First-principles data

Experiment gives C2H6Br2SSe (P21/c) at ambient pressure a volume of 14.88 Å³/atom (100 K, diffraction). At the rVV10 level, C<sub>2</sub>H<sub>6</sub>Br<sub>2</sub>SSe in #14 (at 0.5 GPa) shows a volume of 15 Å³/atom.
At the r2SCAN+D3(BJ) level, Sr<sub>2</sub>TeI<sub>2</sub> in #166 shows a hole mass (harmonic mean over directions) of 0.691 m_e, a shear modulus (Hill average) of 8.98 GPa, a Young's modulus (Hill average) of 22.72 GPa, an elastic constant C11 of 36.99 GPa and an elastic constant C12 of 9.91 GPa.
At the r2SCAN meta-GGA level, MnCoZn<sub>2</sub> in #139 (at 9 GPa) shows a magnetic moment of 1.2 μB/atom.
According to HISS, Mn<sub>3</sub>Fe<sub>2</sub>Co<sub>3</sub> in #25 has a magnetic moment of 1.5 μB/atom.
At the r2SCAN meta-GGA level, Au3Bi in Pmmn shows a bulk modulus of 94 GPa.
According to SevenNet-l3i5+D3(BJ) (machine-learned potential), LaFCl<sub>2</sub> in #194 (-0.8% biaxial strain in the (0001) plane) has a volume of 24 Å³/atom.
According to TASK, Ag<sub>2</sub>ZnGa<sub>2</sub>S<sub>5</sub> in #8 (-1% biaxial strain in the (001) plane) has a theoretical smallest direct gap of 1.800 eV.
According to DFT-LDA, SiBiSe<sub>3</sub> in #148 has a theoretical band gap of 0.4 eV.
At the PET-OMat-S (machine-learned potential) level, Ag<sub>4</sub>InSn<sub>2</sub>Sb in #25 (remark: doubtful: it relaxed to a cell whose proportions differ from the given one's by over 8%) shows a bulk modulus of 59 GPa.
At the r2SCAN meta-GGA level, Ta2VWN4 in P3m1 (-3.6% biaxial strain in the (0001) plane) shows a volume of 10 Å³/atom.
At the PBEsol+DMFT level, Co<sub>6</sub>PdNi in #25 shows a largest lasting moment of a d shell in the paramagnet of 0.963 μB, a largest instantaneous moment of a d shell of 1.678 μB and a mass enhancement of the quasiparticles of 2.423.
At the HSE06 hybrid DFT level, SeO<sub>3</sub> in #182 shows a theoretical smallest direct gap of 0.312 eV.
According to PET-OMat-S (machine-learned potential), stannite Cu2CdSnS4 in I-42m (-1% uniaxial strain along [110]) has an energy relative to the unstrained cell of 0.489 meV/atom and a uniaxial stress, positive in tension of -0.728 GPa.
According to HSE06 hybrid DFT, CoCu<sub>3</sub> in #63 (spins up-up-down-down) (remark: doubtful: the result may owe much to the strain of another method's geometry) has an energy relative to the parallel start of -17.51 meV per Co atom.
According to r2SCAN meta-GGA, Al<sub>2</sub>TiO<sub>5</sub> in #58 (+2% biaxial strain in the (010) plane) (remark: doubtful) has a hole mass (harmonic mean over directions) of 3.566 m_e.
According to PET-MAD-S 1.6+D3(BJ) (machine-learned potential), Sn3S5Te in P31m has a formation energy of -0.5 eV/atom.
As measured, TaN (P6/mmm) has a volume of 11.28 Å³/atom (diffraction). At the GGA-PBEsol level, delta-TaN in #225 shows a volume of 11 Å³/atom.
At the HSE06 hybrid DFT level, Sr<sub>3</sub>Ca<sub>3</sub>Ge<sub>10</sub> in #5 shows a formation energy of -0.5 eV/atom.
According to HSE06 hybrid DFT, Fe13Ge3 in Pm-3m has a density of states within about 0.4 eV of the Fermi level of 0.345 states/eV per atom, a spin polarisation near the Fermi level of -30.80 % and a largest spin moment on one atom of 3.079 μB.
At the r2SCAN+D3(BJ) level, SnMo<sub>2</sub>S<sub>3</sub>Se<sub>3</sub> in #156 shows a density of 5.737 g/cm³, a mean distance to the nearest neighbour of 2.512 Å, a lattice constant a of 3.375 Å, a lattice constant c of 18.89 Å and a mean distance from the Sn site to its 6 nearest neighbours of 2.597 Å.
At the PET-MAD-S 1.6 (machine-learned potential) level, SrWF<sub>6</sub> in #225 (started as Fm-3m) shows a lowest optical phonon at the zone centre (negative if imaginary) of 59.64 cm⁻¹.
At the HSE06 hybrid DFT level, TiZr<sub>3</sub>O<sub>8</sub> in #115 (on the lattice of HfZr3O8) shows a theoretical smallest direct gap of 3.809 eV.
At the TPSS level, B2 RhAl (+2% biaxial strain in the (110) plane) shows a density of states within about 0.2 eV of the Fermi level of 0.332 states/eV per atom, a mean Fermi velocity of 5.024 10⁵ m/s, an energy relative to the unstrained cell of 11.74 meV/atom and a mean in-plane stress, positive in tension of 6.733 GPa.
According to WC, Cs<sub>2</sub>TaOCl<sub>5</sub> in #107 (remark: doubtful: it includes the strain energy of another functional's geometry) has a formation energy of -2.0 eV/atom.
At the HSE06 hybrid DFT level, Y5Zr3N8 in R-3m shows a formation energy of -1.9 eV/atom.
According to r2SCAN meta-GGA, MgZrAu in P-62m (on the lattice of MgZrPd) has a theoretical band gap of 0.0 eV.
According to r2SCAN meta-GGA, Al in #191 (remark: doubtful) has a mean Fermi velocity of 14.47 10⁵ m/s.
At the sX-LDA level, PbMoF<sub>6</sub> in #149 (+3% uniaxial strain along [0001], other dimensions held) shows a theoretical band gap of 2.2 eV.
At the GGA-PBEsol level, Hf3Sn in Pm-3n (on the lattice of Nb3Sn) shows a Poisson's ratio (Hill average) of 0.349, a longitudinal speed of sound in a polycrystal of 4.473 km/s, a transverse speed of sound in a polycrystal of 2.154 km/s and an elastic Debye temperature of 274.3 K.
At the PBEsol+DMFT level, V<sub>2</sub>AlC in #166 shows a largest lasting moment of a d shell in the paramagnet of 0.232 μB, a largest instantaneous moment of a d shell of 1.804 μB and a mass enhancement of the quasiparticles of 1.253.
According to HSE06 hybrid DFT, SrAu<sub>2</sub>GeS<sub>2</sub>Se<sub>2</sub> in #18 (P21212 order with 46% unlike pairs) has a formation energy of -0.8 eV/atom.
According to WC, Y<sub>4</sub>SnWS<sub>2</sub> in #10 has a formation energy of -0.9 eV/atom.